compound  space group  case  functional  calculated band gap [eV]  lab value
PbTeO3  R3c  -  DFT (r2SCAN)  2.27  -
LiLuMgN2  P3m1, no. 156  -  DD-r2SCANH with spin-orbit coupling  2.54  -
Al2LiPt  Fm-3m, no. 225  -  DFT (PBEsol)  0.00  -
Na3CoC3O3  P-62m  -  DFT (r2SCAN)  1.04  -
B2Li3O6Y  P2_1/c, no. 14  -  GW (G0W0 from r2SCAN)  7.85  -
CaMg4O5  R-3m  -  hybrid DFT (HSE06)  6.07  -
S2TlY  R-3m, no. 166  -  r2SCAN+rVV10  1.73  -
As2KZn2  I4/mmm, no. 139  -  DFT (PBEsol)  0.00  -
As2LiNa  P2_1/c, no. 14  -  hybrid DFT (HSE06)  1.07  -
Cl4FHfIn  C2/m, no. 12  -  hybrid DFT (HSE06)  3.53  -
BS2Tl  R-3m, no. 166  -  hybrid DFT (HSE06)  2.42  -
T-NbO4Y  -  -  hybrid DFT (HSE06)  5.57  NbO4Y (C2/c): band gap = 4.1 eV
PReRu  Pnma, no. 62  -  DFT (r2SCAN)  0.00  -
AgBr2Hg2P  I-42d, no. 122  -  hybrid DFT (HSE06)  1.87  -
GaNaTe2  I-42d, no. 122  -  r2SCAN+rVV10  1.97  -
H5La2  I4_1/amd, no. 141  -  r2SCAN+rVV10  0.00  -
O5Sb4  P3m1, no. 156  -  hybrid DFT (HSE06)  2.91  -
Al3CaCuPd  P-6m2, no. 187  spin-restricted  r2SCAN+rVV10  0.00  -
Cs2LuF5  Amm2  -  PBE0  8.94  -
TaI2ClF6  Cc  -  hybrid DFT (HSE06)  2.39  -
lizardite-2H1 (H4Mg3O9Si2)  -  -  hybrid DFT (HSE06)  6.28  -
BrCrS  P4_2/mmc, no. 131  -  hybrid DFT (HSE06)  1.39  BrCrS (FeOCl-type layered, Pmmn): band gap = 1.54 eV (scanning tunnelling spectroscopy)
Sb5Sn4Te3  Cm, no. 8  spin-restricted  r2SCAN+rVV10  0.00  -
AgLiMgS2  P3m1, no. 156  -  evGW0  3.00  -
rock-salt YN  Fm-3m  -  DD-r2SCANH with spin-orbit coupling  1.14  band gap = 1.5 eV
GaH6O6P3  R-3c, no. 167  -  DFT (r2SCAN)  5.99  -
CuHS  P-3m1, no. 164  -  HSE06+D3  1.59  -
O7PVZr  R-3, no. 148  -  DFT (r2SCAN)  3.33  -
PtSe4Zr  P-3m1, no. 164  -  hybrid DFT (HSE06)  0.36  -
HNNa2O4  P1, no. 1  -  r2SCAN+rVV10  2.60  -
O4Pb2Sn  P4_2/mbc, no. 135  -  DFT (r2SCAN)  2.69  -
SnSb2Te3  P-3m1  -  DFT (r2SCAN)  0.00  -